rocksalt SeY (P = 1.5 GPa) was studied in SCAN, where its volume equals 23.4 Å³/atom. As measured, SeY (Fm-3m) at ambient pressure has a volume of 23.76 Å³/atom (diffraction).